Calculated properties

* hexagonal Al1 C2 In1 V4 (P-6m2), 1 + 1 superlattice: r2SCAN meta-GGA E_form -0.53 eV per atom
* trigonal Mg2 Y3 Zn1 (P-3m1): r2SCAN meta-GGA crystallographic density Dx 4.079 g cm⁻³, average nearest-neighbour interatomic distance 3.189 Å, lattice parameter a 5.260 Å, c-axis length 6.469 Å, average nearest-neighbor distance around Zn (CN = 8) 3.201 Å
* Al2SeS (Cmmm), 3 + 3 superlattice: PET-OMAD-S (machine-learned potential) E_form -0.67 eV per atom
* tetragonal Ge1 Hf2 O8 Si1 (I-4m2), 1 + 1 superlattice: HSE06 hybrid DFT V/N 11.1 Å3/atom
* Cu2AlGaO4 (P-3m1), 1 + 1 superlattice: rSCAN computed E_gap 1.69 eV [measured: CuAl0.5Ga0.5O2 (alloy, R-3m): band gap 2.84 eV (optical absorption)]
* cubic Co1 Nb1 Ta1 Ti1 (F-43m): DFT (PBEsol) V/N 15.0 Å3/atom
* orthorhombic Ca2 N3 P1 (Cmc21): PBEsol+D3(BJ) (remark: doubtful: it includes the strain energy of another functional's geometry) E_form -1.24 eV per atom
* monoclinic La2 P1 Se2 Te1 Y2 (Pm), 1 + 1 superlattice: r2SCAN meta-GGA V/N 27.3 Å3/atom
* hexagonal Co1 Ge1 Mn1 (P63/mmc): DFT-LDA magnetic moment 0.85 Bohr magnetons per atom [measured: saturation moment per atom 0.9 μB (Ni2In type)]
* monoclinic Ge5 Pb2 Si5 (Pm), 1 + 1 superlattice: DFT-LDA (remark: doubtful: it includes the strain energy of another functional's geometry) E_form 0.18 eV per atom
* tetragonal C1 Mg1 Zn1 (P4/nmm), 1 + 1 superlattice: HSE06 hybrid DFT threshold energy for strong absorption (10 per micrometer) 3.198 eV, reflectance (589 nm) 25.87 %, RI at 589 nm 3.056, 589 nm extinction coefficient 0.200, RI at 193 nm 2.669, 193 nm extinction coefficient 1.896
* tetragonal Bi2 Pb1 Zn1 (P4/mmm): MS-B86bl near-Fermi-level density of states (DOS, window half-width ≈ 0.4 eV) 0.515 states/eV per atom
* rhombohedral Br1 Ca1 Se1 Tl1 (R3m): DFT-LDA (remark: doubtful: it includes the strain energy of another functional's geometry) E_form -1.61 eV per atom
* tetragonal Al2 Ga1 In1 Mn4 (P4/mmm), 1 + 1 superlattice: HSE06 hybrid DFT computed E_gap 0.00 eV
* rhombohedral Ca4 Co3 Ir3 Pb2 (R-3m), 2 + 2 superlattice: DFT (PBEsol) V/N 18.9 Å3/atom
* tetragonal Cu1 Ga1 Hg2 Se4 (I-42m): r2SCAN meta-GGA lattice parameter a 5.833 Å, c-axis length 12.00 Å, crystallographic density Dx 6.916 g cm⁻³, average nearest-neighbour interatomic distance 2.493 Å, average nearest-neighbor distance around Se (CN = 4) 2.555 Å
* tetragonal Ag1 Mo1 Nb2 Ru4 (P4/mmm): r2SCAN meta-GGA E_form -0.02 eV per atom
* monoclinic P1 Ru1 S1 (P21/c): HSE06 hybrid DFT computed E_gap 1.33 eV
* monoclinic Hf1 Ti1 V6 (P21/m), 2 + 2 superlattice: HISS near-Fermi-level density of states (DOS, window half-width ≈ 0.4 eV) 0.842 states/eV per atom
* tetragonal Ag1 C2 Rb1 (P42/mmc): r2SCAN meta-GGA (remark: doubtful) directional harmonic mean hole mass ⟨1/mh*⟩⁻¹ 2.519 mₑ
* tetragonal Fe2 In1 S2 (I4/mmm): SCAN+rVV10 near-Fermi-level density of states (DOS, window half-width ≈ 0.4 eV) 0.427 states/eV per atom
* orthorhombic Bi2 Cs2 Pd1 (Cmcm): SG4 V/N 39.7 Å3/atom
* tetragonal Al1 Se1 (I4/mmm): HSE06 hybrid DFT crystallographic density Dx 4.427 g cm⁻³, average nearest-neighbour interatomic distance 2.465 Å, lattice parameter a 3.842 Å, c-axis length 10.77 Å, average nearest-neighbor distance around Se (CN = 5) 2.682 Å
* rhombohedral As1 P1 Zn1 (R3m): r2SCAN meta-GGA near-Fermi-level density of states (DOS, window half-width ≈ 0.4 eV) 0.302 states/eV per atom